Volume, by material and method

### LiBaZr2F11 (I4/m)
| source | value | notes |
|---|---|---|
| r2SCAN | 12.56 Å³/atom | calculated |
| expt. | 12.59 Å³/atom | 293 K, diffraction |

### Tm3Pd4Ge4 (Immm)
| source | value | notes |
|---|---|---|
| PBE | 18.54 Å³/atom | calculated |
| r2SCAN | 18.12 Å³/atom | calculated |
| expt. | 18.25 Å³/atom | diffraction |

### cubic perovskite SrVO3
| source | value | notes |
|---|---|---|
| AM05+U | 11.53 Å³/atom | calculated |
| PBEsol | 11.11 Å³/atom | calculated |
| HSE06 | 11.19 Å³/atom | calculated |
| r2SCAN | 11.33 Å³/atom | calculated |
| PBE | 11.5 Å³/atom | calculated |
| expt. | 11.35 Å³/atom | diffraction |
| expt. | 11.33 Å³/atom | diffraction |

### MnC5O5I (Cmcm)
| source | value | notes |
|---|---|---|
| r²SCAN+U+rVV10 | 17.05 Å³/atom | calculated |
| expt. | 18.07 Å³/atom | 150 K, diffraction |

### Mg3Ru2 (P4132)
| source | value | notes |
|---|---|---|
| MACE-MPA-0 (machine-learned potential) | 16.88 Å³/atom | calculated |
| PBE | 16.79 Å³/atom | calculated |
| PBEsol | 16.3 Å³/atom | calculated |
| r2SCAN | 16.5 Å³/atom | calculated |
| PET-MAD-S 1.6 (machine-learned potential) | 16.36 Å³/atom | calculated |
| expt. | 16.68 Å³/atom | 293 K, diffraction |

### MgAuGa (P-62m)
| source | value | notes |
|---|---|---|
| r2SCAN | 17.68 Å³/atom | calculated |
| PBEsol | 17.41 Å³/atom | calculated |
| r²SCAN+rVV10 | 17.45 Å³/atom | calculated |
| PBE | 18.35 Å³/atom | calculated |
| SevenNet-0 (machine-learned potential) | 18.06 Å³/atom | calculated |
| expt. | 17.62 Å³/atom | 296 K, diffraction |

### monoclinic Mg2B2O5
| source | value | notes |
|---|---|---|
| PBE0 | 9.51 Å³/atom | calculated |
| r2SCAN | 9.48 Å³/atom | calculated |
| expt. | 9.51 Å³/atom | diffraction |
| expt. | 9.51 Å³/atom | 293 K, diffraction |

### C16H18O6 (P-1)
| source | value | notes |
|---|---|---|
| r²SCAN+rVV10 | 8.58 Å³/atom | calculated |
| expt. | 9.42 Å³/atom | 299 K, diffraction |

### C8H6F3NO (P-1)
| source | value | notes |
|---|---|---|
| r²SCAN+D3(BJ)-ATM | 9.794 Å³/atom | calculated |
| PET-OMat-S+D3(BJ) (machine-learned potential) | 9.98 Å³/atom | calculated |
| HSE06+D3(BJ) | 10.22 Å³/atom | calculated |
| r²SCAN+rVV10 | 9.47 Å³/atom | calculated |
| expt. | 10.30 Å³/atom | 150 K, diffraction |

### NbRh (P4/mmm)
| source | value | notes |
|---|---|---|
| r2SCAN | 15.63 Å³/atom | calculated |
| PBEsol | 15.32 Å³/atom | calculated |
| LDA | 15.01 Å³/atom | calculated |
| PBE | 15.87 Å³/atom | calculated |
| HSE06 | 15.39 Å³/atom | calculated |
| expt. | 15.38 Å³/atom | diffraction |

### Hg3Te2Br2 (I213)
| source | value | notes |
|---|---|---|
| HSE06+D3 | 30.56 Å³/atom | calculated |
| r²SCAN+D3 | 31.7 Å³/atom | calculated |
| r²SCAN+rVV10 | 31.34 Å³/atom | calculated |
| PBE | 34.86 Å³/atom | calculated |
| r2SCAN | 32.88 Å³/atom | calculated |
| expt. | 31.01 Å³/atom | diffraction |

### NaInCr2O8·2H2O (C2/m)
| source | value | notes |
|---|---|---|
| r2SCAN | 11.35 Å³/atom | calculated |
| expt. | 11.40 Å³/atom | 293 K, diffraction |

### C6H5ClN2O2 (Pc)
| source | value | notes |
|---|---|---|
| PET-MAD-S 1.6+D3(BJ) (machine-learned potential) | 10.74 Å³/atom | calculated |
| rVV10 | 10.62 Å³/atom | calculated |
| expt. | 11.31 Å³/atom | 293 K, diffraction |

### RbVP2O7 (P21/c)
| source | value | notes |
|---|---|---|
| r²SCAN+U | 13.71 Å³/atom | calculated |
| expt. | 13.61 Å³/atom | diffraction |

### C10H4O2S4 (P-1)
| source | value | notes |
|---|---|---|
| r²SCAN+D3(BJ) | 12.71 Å³/atom | calculated |
| rVV10 | 12.74 Å³/atom | calculated |
| r²SCAN+rVV10 | 12.58 Å³/atom | calculated |
| HSE06+D3 | 13.39 Å³/atom | calculated |
| expt. | 12.97 Å³/atom | 173 K, diffraction |

### Na3BP2O8 (C2/c)
| source | value | notes |
|---|---|---|
| r2SCAN | 11.69 Å³/atom | calculated |
| expt. | 11.78 Å³/atom | diffraction |